formula	symmetry	system	theory	remark	result	experimental value
MnTiO3-I	-	-	Slack's formula on r²SCAN+U's elastic constants	-	lattice thermal conductivity at 300 K by Slack's formula 7.48 W/(m K)	-
CaZn2Ge2	I4/mmm, No. 139	-	r2SCAN meta-GGA	-	volume 19.2 Å³ per atom	volume = 19.23 Å³/atom (diffraction)
Al4SiO8	C2/m, No. 12	-	r2SCAN meta-GGA	-	density 3.55 g/cm³; energy above competing phases 61 meV/atom; cohesive energy 6.40 eV/atom	Al4.8Si1.2O9.6 (alloy, mullite, Pbam): density = 3.12 g/cm³ (single crystal, X-ray density)
Y4PtTe	Pnma, No. 62	-	r2SCAN meta-GGA	-	bulk modulus 63 GPa	-
ScPtZn	Cmcm	-	the Boltzmann equation for a metal (on r²SCAN's electron-phonon coupling, with PBEsol's spin-orbit correction)	-	mean free path of electrons at 300 K in r2SCAN, with any correction for spin-orbit coupling 9.3 nm; phonon-limited resistivity at 300 K in r2SCAN, with any correction for spin-orbit coupling 17.63 μΩ cm; resistivity at 300 K of a square wire 8 nm wide in r2SCAN, with any correction for spin-orbit coupling 23.1 μΩ cm; Drude lifetime of the electrons at 300 K 13.7 fs; ratio of the highest to the lowest resistivity by direction in r2SCAN, with any correction for spin-orbit coupling 2.61; phonon-limited resistivity at 300 K along the best direction in r2SCAN, with any correction for spin-orbit coupling 11.43 μΩ cm	-
Hf2CSe	P63/mmc, No. 194	-	r²SCAN+rVV10, from the Fermi surface	-	mean plasma frequency 3.25 eV	-
ordered CaZr0.5Ti0.5GeO5	P-1, No. 2	(100) slab	r2SCAN meta-GGA	perhaps lowered by a distortion	surface energy 0.99 J/m²	-
Ti5Re4Cu	P4/mmm	gap: HSE06, wavelength: 365, period: 100, width: 30, height: 200	Meep, on r²SCAN	-	wire-grid extinction ratio at 365 nm 65.0 dB; wire-grid transmittance at 365 nm 52 %	-